When BeZn<sub>4</sub>S<sub>4</sub>Se [R3m] is calculated with r²SCAN, the a-axis lattice constant is 3.777 Å, the length of lattice vector c is 46.59 Å, the D<sub>calc</sub> is 4.135 g/cm^3 and the average nearest-neighbor distance is 2.279 Å.

We ran LDA on Be<sub>2</sub>PbSiP<sub>4</sub> [I-4] (constrained to the Be<sub>2</sub>GeSiP<sub>4</sub> lattice) and found that its density of states within about 0.2 eV of the Fermi energy is 0.022 states/eV per atom.

We ran PET-OMAD-S (machine-learned potential) on Ga<sub>2</sub>Al<sub>2</sub>B<sub>3</sub>P<sub>7</sub> [I-4m2] and found that its arithmetic mean of the Voigt and Reuss shear moduli is 63.73 GPa, its Young's modulus (Voigt–Reuss–Hill average) is 160.0 GPa, its elastic stiffness coefficient c<sub>11</sub> is 198.5 GPa, its elastic stiffness coefficient c<sub>12</sub> is 43.04 GPa, its elastic stiffness coefficient c<sub>13</sub> is 75.28 GPa and its elastic stiffness coefficient c<sub>33</sub> is 201.3 GPa.

When TiAs [P63/mmc] (at 7.5 GPa) is calculated with r²SCAN, the density of states within about 0.2 eV of the Fermi energy is 0.408 states/eV per atom.

When sodium indate [R-3m] is calculated with PBEsol (remark: doubtful), the hole effective mass m<sub>h</sub>* harmonically averaged over directions is 1.442 m_0.

When TiTaRuAl<sub>5</sub> [P4/mmm] is calculated with rSCAN, the density of states within about 0.2 eV of the Fermi energy is 0.620 states/eV per atom.

When YSc<sub>6</sub>GaN<sub>8</sub> [Cmmm] is calculated with PBEsol, the atomic volume is 11.4 Å3/atom.

When Ga<sub>3</sub>AlNSbAs<sub>2</sub> [Pm] is calculated with LDA, the density of states within about 0.4 eV of the Fermi energy is 0.119 states/eV per atom.

We ran r²SCAN+D3(BJ) on copper(I) phosphate [P-3m1] and found that its atomic volume is 11.0 Å3/atom.

We ran LDA on tantalum pentoxide [C2/m] (pressurized to 3 GPa) and found that its atomic volume is 13.0 Å3/atom. In the lab, Ta2O5 (Pmmm) at ambient pressure shows a volume of 12.73 Å³/atom (diffraction).

We ran HSE06 on Al2CO [I-42d] and found that its calculated bandgap energy is 2.85 eV.

We ran r²SCAN on W6Pb2GeP3 [Cmm2] and found that its atomic volume is 16.9 Å3/atom.

We ran AM05 on Na<sub>2</sub>LiRhH<sub>6</sub> [P-3m1] (+0.8% (0001) biaxial strain) and found that its total energy per atom referenced to zero strain is 0.158 meV atom⁻¹ and its average in-plane stress (tensile positive) is 0.431 GPa.

We ran r²SCAN on SrCa<sub>3</sub>Li<sub>2</sub> [P4mm] (constrained to the SrCa<sub>3</sub>Zn<sub>2</sub> lattice) and found that its phonon-limited basal-plane resistivity at 300 K is 15.34 μΩ-cm, its c-axis resistivity due to electron-phonon scattering at 300 K is 15.29 μΩ-cm, its dimensionless electron–phonon coupling λ<sub>el</sub>-ph is 0.212 and its electron mean free path (EMFP) at 300 K is 13.04 nm.

We ran r²SCAN on In2AlGa2P4As [Cm] and found that its D<sub>calc</sub> is 4.327 g/cm^3, its average nearest-neighbor distance is 2.411 Å, its a-axis lattice constant is 20.81 Å, its b is 4.009 Å, its length of lattice vector c is 5.690 Å and its interaxial angle β in the conventional cell is 105.9 degrees.

When HgZnSe<sub>2</sub> [I-42d] (pressurized to 4.5 GPa) is calculated with HSE06, the softest optical mode frequency at q = 0 (negative if unstable) is 26.01 cm-1.